First-principles data

TcNiSi₂ in P4/mmm, #123 by r²SCAN → D_calc 7.39 g/cm3, energy relative to competing phases 162 meV per atom, atomisation energy per atom 5.45 eV/atom, DOS at E_F 0.38 per eV per atom
TaSn in Pmm2 by r²SCAN → D_calc 11.54 g/cm3, energy relative to competing phases 108 meV per atom, atomisation energy per atom 5.56 eV/atom, DOS at E_F 0.80 per eV per atom
Pd₂S in P4/mmm, #123, no spin by r2SCAN+rVV10 → atomic volume 16.0 Å³ per atom
YMn₂CmO₃Se₂ in C222, #21 by HSE → calculated smallest direct gap 3.01 eV
YMoSe₃ in P1̄, #2 by r2SCAN+rVV10 → D_calc 5.70 g/cm3, energy relative to competing phases 111 meV per atom, atomisation energy per atom 5.01 eV/atom, DOS at E_F 0.11 per eV per atom
Y₃Rh₂Ge in Cmcm, #63 by r²SCAN → atomic volume 21.8 Å³ per atom
scheelite-type calcium molybdenum oxide by r²SCAN → calculated band gap 3.81 eV [measured: band gap = 3.87 eV (powder, optical band gap)]
Ga2MoO6 in Pbcn by r²SCAN → formation energy from the elements -2.03 eV/atom
Al₄As₂Se₃ in C2, #5 by r2SCAN+rVV10 → D_calc 3.82 g/cm3, energy relative to competing phases 8 meV per atom, atomisation energy per atom 4.06 eV/atom
Cu₃MgGeTc₃O₁₂ in R3, #146 by r2SCAN+U → G 84 GPa, elastic modulus (E) 222 GPa
Ba₂GaO₃ in Pc, #7 by r²SCAN → atomic volume 19.6 Å³ per atom
Mo5O14Cl2 in P21 by r2SCAN+rVV10 → calculated band gap 2.12 eV
ZrNbMn₄ in R3m, #160 by r²SCAN → G 89 GPa, elastic modulus (E) 200 GPa
Rb₇Li₅Cd₃Mn₂Fe₂S₁₄ in Cm, #8 by r2SCAN+rVV10 → formation energy from the elements -1.22 eV/atom
CoFe4In3O12 in P63/mmc by r2SCAN+U → B_0 188 GPa
RbLiC₂ in P4/nmm, #129 by r²SCAN → formation energy from the elements 0.06 eV/atom
K₂CaCdSb₂ in Pmc2₁, #26 by r2SCAN+rVV10 → G 17 GPa, elastic modulus (E) 43 GPa
Cr₂Nb₅O₄ in I4/mmm, #139 by r²SCAN → G 123 GPa, elastic modulus (E) 314 GPa
CuAlSn₂O₆ in Pc, #7 by r2SCAN+rVV10 → formation energy from the elements -2.01 eV/atom
PtIn₂Se₅ in P3̄m1, #164 by r2SCAN+rVV10 → atomic volume 23.4 Å³ per atom
SiI₃ (disilicon hexaiodide) in R3̄, #148, (101̄4) facet by r²SCAN → surface energy σ 0.03 J/m2
MnFeSi4 in P4/mmm by r²SCAN → net spin moment 0.00 μB/atom
ZnMn₄O₅ in I4/m, #87 by r2SCAN+U → net spin moment 0.00 μB/atom
LiCuS in F-43m by AFQMC on cohesion (with the RPA's size correction) → AFQMC atomization energy per atom 3.67 eV/atom, relative correlation contribution to the cohesive energy 42 %
Pd3Ge in Cmcm by r²SCAN → atomic volume 16.0 Å³ per atom
BiNi₂AlO₆ in P1̄, #2 by r2SCAN+U+rVV10 → net spin moment 0.00 μB/atom
Ge2Si3Se5 in C2 by r2SCAN+rVV10 → formation energy from the elements -0.24 eV/atom
MnMoF₅ in C2/c, #15 by r2SCAN+U (remark: the magnetic order is undecided) → largest atomic magnetic moment 4.16 μB, magnetization 0.23 T, FM stabilisation energy against the most favourable competing order -7 meV per magnetic atom
TiVRuAl in F-43m by r²SCAN → energy relative to competing phases 46 meV per atom, DOS at E_F 0.77 per eV per atom
AgSbSe in Pnma by r2SCAN+rVV10 → D_calc 5.92 g/cm3, energy relative to competing phases 70 meV per atom, atomisation energy per atom 2.98 eV/atom
LiCuAsO₄ in P4₂/m, #84 by r2SCAN+U → formation energy from the elements -1.51 eV/atom
AgCuPO4 in P21/c by r2SCAN+rVV10 → formation energy from the elements -1.51 eV/atom